Within PBEsol, ordered Ga$_{0.25}$Al$_{0.75}$P in Cm (cell parameters taken from GaAl$_3$As$_4$) is found to have a mean nearest-neighbour (NN) spacing of 2.457 Å and a mean distance d$_{avg}$ of the 4 nearest atoms from the P site of 2.458 Å.

In experiments on Fe3PO7 (R3m), the ordered moment is 4.14 μB (rhombohedral, for Fe, neutron powder diffraction). grattarolaite (Fe$_3$PO$_7$) in R3m was studied in PBE (remark: not the ground state), where its largest local spin magnetic moment μ$_{spin}$ equals 3.957 μ_B.